{"formula": "Cd2Hg2SeTe3", "sg": "R3m", "case": "+1.5% biaxial strain in the (0001) plane", "xc": "PBEsol", "calculated energy band gap [eV]": 0.0}
{"formula": "SrPbO3 (strontium plumbate)", "sg": "Pm-3m, no. 221", "observed": "SrPbO3 (Pnma): volume = 14.54 Å³/atom (diffraction)", "xc": "PBE", "mean atomic volume [Å³/atom]": 16}
{"formula": "Li2TaNbO6", "sg": "C2, no. 5", "case": "+0.75% equibiaxial strain in (001)", "xc": "PBE", "hole effective mass (harmonic mean over directions) [m_0]": 1.691, "energy difference ΔE with respect to the unstrained lattice [meV/atom]": 0.664, "average of the two in-plane principal stresses (tension taken as positive) [GPa]": 1.676}
{"formula": "HfNbO4", "sg": "R-3m, no. 166", "xc": "PBE", "density of states within about 0.2 eV of the Fermi energy [states/eV per atom]": 1.009}
{"formula": "InAlO3", "sg": "P6_3/mmc, no. 194", "xc": "r²SCAN", "calculated Eg^dir [eV]": 3.320}
{"formula": "Fe2Pt3Ni3", "sg": "P4mm", "case": "+0.75% biaxial strain in the (001) plane", "xc": "MACE-MPA-0 (machine-learned potential)", "energy difference ΔE with respect to the unstrained lattice [meV/atom]": 1.261, "average of the two in-plane principal stresses (tension taken as positive) [GPa]": 1.996}
{"formula": "HfV2WN2", "sg": "P4mm, no. 99", "xc": "PET-OMat-S (machine-learned potential)", "lowest zone-center optical phonon frequency (negative if imaginary) [1/cm]": 99.21}
{"formula": "ScAlAs2", "sg": "P4/mmm, no. 123", "xc": "LDA", "remark": "doubtful", "density of states within about 0.2 eV of the Fermi energy [states/eV per atom]": 0.212}